First-principles data

| Formula | Space group | experiment | Method | Remark | ω_max(Γ) [cm^-1] |
|---|---|---|---|---|---|
| ZnGe2F6 | C2/c, #15 | - | r2SCAN+rVV10 | without LO-TO splitting | 582 |
| CsPb(CO3)F | P-6m2 | highest zone-centre phonon 1407 cm⁻¹ (vibrational spectroscopy) | DFT-r2SCAN | has imaginary modes; without LO-TO splitting | 1424 |
| Ba3Fe2TeO9 | P6_3mc, #186 | - | r2SCAN+U | without LO-TO splitting | 742 |
| LaZn5 | P6/mmm, #191 | - | DFT-r2SCAN | without LO-TO splitting | 217 |
| PrNi2B2C | I4/mmm | - | DFT-r2SCAN | without LO-TO splitting | 1247 |
| CaAgCrF6 | P-31c, #163 | - | r2SCAN+U | has imaginary modes; without LO-TO splitting | 572 |
| MgCdTe2 | I-42d, #122 | - | r2SCAN+rVV10 | without LO-TO splitting | 263 |
| CaSeO4·2H2O | C2/c | - | r2SCAN+rVV10 | without LO-TO splitting | 3576 |
| MgNiFe4O8 | C2/m, #12 | - | r2SCAN+U | without LO-TO splitting | 702 |
| LaNi2Si2 | I4/mmm, #139 | - | DFT-r2SCAN | without LO-TO splitting | 336 |
| Ti2VO5 | C2/c, #15 | - | r2SCAN+U | without LO-TO splitting | 722 |
| Cu15Si4 | I-43d | - | DFT-r2SCAN | without LO-TO splitting | 330 |
| Y4Ti3SnO14 | R-3m, #166 | - | DFT-r2SCAN | has imaginary modes; without LO-TO splitting | 784 |
| FeSb2O6 | P4_2/mnm, #136 | - | r2SCAN+U | without LO-TO splitting | 776 |
| LiLa2HO3 | Immm, #71 | - | DFT-r2SCAN | without LO-TO splitting | 1348 |
| Ba3YInS6 | R-3c, #167 | - | r2SCAN+rVV10 | without LO-TO splitting | 317 |
| CoCl2·2H2O | C2/m, #12 | - | r2SCAN+U+rVV10 | has imaginary modes; without LO-TO splitting | 3579 |
| BaSrBiSbO6 | R3 | - | DFT-r2SCAN | without LO-TO splitting | 680 |
| TiSb(PO4)3 | R3c, #161 | - | DFT-r2SCAN | has imaginary modes; without LO-TO splitting | 1284 |
| CuZnV2O7 | C2, #5 | - | DFT-r2SCAN | without LO-TO splitting | 974 |
| RbKCd2P2 | P-3m1 | - | r2SCAN+rVV10 | without LO-TO splitting | 277 |
| In8SbAs7 | F-43m | - | r2SCAN+rVV10 | without LO-TO splitting | 216 |
| Sr3Lu4O9 | R3, #146 | - | DFT-r2SCAN | without LO-TO splitting | 674 |
| strontium orthostannate | P4_2/ncm, #138 | - | DFT-r2SCAN | without LO-TO splitting | 762 |